Computed values

When a neutral Mo vacancy defect in rhombohedral BaMo6S8 in No. 148 (cell size N_atoms = 30) is calculated with PBEsol, the density of states within about 0.4 eV of the Fermi level is 0.462 states/eV per atom. We ran PBEsol on the CsCl-type rhodium aluminide(110) surface (4.2 Å slab) and found that its computed band gap is 0.00 eV. When the cadmium telluride(110) surface (9.2 Å slab) is calculated with PBEsol, the electron affinity is 3.85 eV. Experiment gives CdTe (zinc blende, F-43m) an electron affinity of 4.3 eV. When Rb2Mg2Br3I3 in P-6m2 is calculated with PET-OMat-S (machine-learned potential), the volume is 38.7 Å³/atom. When the (111) surface of diamond-cubic Ge in Fd-3m (19.7 Å film, hydrogen-capped) is calculated with PBE, the ionization potential is 4.26 eV. We ran SevenNet-l3i5+D3(BJ) (machine-learned potential) on tetragonal Br4Cd3F2 in No. 139 (remark: without LO-TO splitting) and found that its highest zone-center phonon is 451 cm-1. We ran HSE06 on a sheet of trigonal ordered In0.5Ga0.5Se in No. 156 (4-layer-thick film) (remark: doubtful) and found that its electron affinity is 4.61 eV. When N substituting for O (site 2 of 4) in orthorhombic Ba2Cu3O7Y (x_N = 14.3%) is calculated with rSCAN, the density of states within about 0.4 eV of the Fermi level is 0.505 states/eV per atom. When orthorhombic AgLiS in No. 63 is calculated with PET-MAD-S 1.6 (machine-learned potential), the volume is 19.1 Å³/atom. When a sheet of monoclinic Ga2In4SSe5 in No. 8 (layer number N = 1) is calculated with HSE06@PBE, the computed band gap is 2.45 eV. When rocksalt aluminium phosphide in No. 225 is calculated with PET-OMat-S (machine-learned potential), the shear modulus (Hill average) is 53.85 GPa, the Young's modulus (Hill average) is 136.0 GPa, the elastic constant C11 is 198.1 GPa, the elastic constant C12 is 44.37 GPa, the elastic constant C44 is 42.29 GPa and the Poisson's ratio (Hill average) is 0.263. When a neutral O vacancy (site 1 of 4) in HfZrO4 in Pc (24-atom cell, from the pure elements) is calculated with PBE, the formation energy is 6.20 eV. When rhombohedral C2VZr in No. 166 is calculated with r2SCAN, the volume is 10.9 Å³/atom. When monoclinic CHf2N5Zr4 in No. 12 is calculated with PET-MAD-S 1.6 (machine-learned potential), the shear modulus (Hill average) is 142.2 GPa, the Young's modulus (Hill average) is 348.3 GPa, the highest zone-centre vibration of the computed cell is 592.6 cm⁻¹, the energy of mixing from Hf6CN5 and Zr6CN5 in the C2/m structure is -11.48 meV/atom, the Poisson's ratio (Hill average) is 0.225 and the longitudinal speed of sound in a polycrystal is 6.609 km/s. We ran SevenNet-l3i5 (machine-learned potential) on As substituting for O (next to 2 Ti) in trigonal Ba3O9TaTi2 in No. 164 (1/18 substitution) and found that its substitution energy is 6.54 eV. When trigonal Fe8Mo3Ti in No. 156 is calculated with LDA, the volume is 11.4 Å³/atom. When Hg substituting for Li in LiAlPI in R3m (1 in 7) is calculated with PBE+D3, the density of states within about 0.4 eV of the Fermi level is 0.198 states/eV per atom. We ran PBE on the (10-10) surface of GaSn in P63/mmc (7.6 Å film) and found that its mean distance to the nearest neighbour is 2.748 Å, its distance between the film's outermost nuclei is 5.198 Å and its shortest distance between two atoms is 2.574 Å. We ran MACE-MPA-0 (machine-learned potential) on rhombohedral NbW4 in No. 166 (remark: without LO-TO splitting) and found that its highest zone-center phonon is 243 cm-1. When the tetragonal Fe2PdRu(110) surface in No. 123 (4.2 Å slab) is calculated with PBEsol (remark: not the ground state), the mean distance to the nearest neighbour is 2.490 Å, the distance between the film's outermost nuclei is 2.338 Å and the shortest distance between two atoms is 2.449 Å. We ran LDA on tetragonal CTe2Ti2 in No. 139 and found that its density of states within about 0.2 eV of the Fermi level is 0.794 states/eV per atom. When the tetragonal Hf4NiP(101) surface in No. 124 (4.0 Å slab) is calculated with PBEsol, the density of states within about 0.2 eV of the Fermi level is 0.940 states/eV per atom. We ran PBEsol on a neutral Si-on-Ge antisite in tetragonal ordered Sn0.5Si0.25Ge0.25C in No. 115 (cell size N_atoms = 32) and found that its mean outward shift of the defect site's first shell of neighbours is -0.075 Å and its largest shift of a host atom is 0.076 Å. When the orthorhombic silver tetrathiophosphate(100) surface in No. 31 (3.8 Å slab) is calculated with PET-OMAD-S+D3(BJ) (machine-learned potential), the surface energy is 0.76 J/m2. We ran LDA on the (001) surface of CuSe2 in Pa-3 (6.0 Å film) and found that its density of states within about 0.2 eV of the Fermi level is 0.819 states/eV per atom. When orthorhombic ordered HfSi0.5Ge0.5O4 in No. 21 is calculated with PBE, the electron effective mass is 0.59 m_e. We ran LAK on monoclinic silver(I) carbonate and found that its computed band gap is 0.91 eV. Experimentally, Ag2CO3 (P21/m) has a band gap of 2.5 eV (monoclinic). When the orthorhombic barium monosilicide(100) surface in No. 63 (5.0 Å slab) is calculated with PBE, the surface energy is 0.65 J/m2. When the β-silicon nitride(0001) surface in No. 176 (4.4 Å slab) is calculated with vdW-DF-cx, the ionization potential is 5.86 eV. We ran LDA on the rutile hafnia(001) surface (6.4 Å slab) and found that its computed smallest direct gap is 4.221 eV. Measurements on bulk HfO2 (monoclinic, P21/c) find a smallest direct gap of 5.61 eV (powder, 300 K, diffuse reflectance). When the monoclinic Al4OsRu(100) surface in No. 12 (4.2 Å slab) is calculated with HSE06, the computed band gap is 0.00 eV. When Pb substituting for Al in cubic ordered Al0.25In0.75N in No. 215 (1/4 substitution) is calculated with r2SCAN, the lattice constant a is 4.898 Å, the mean distance from the doped site to its 4 nearest neighbours is 2.244 Å and the change in volume per atom is 3.871 %.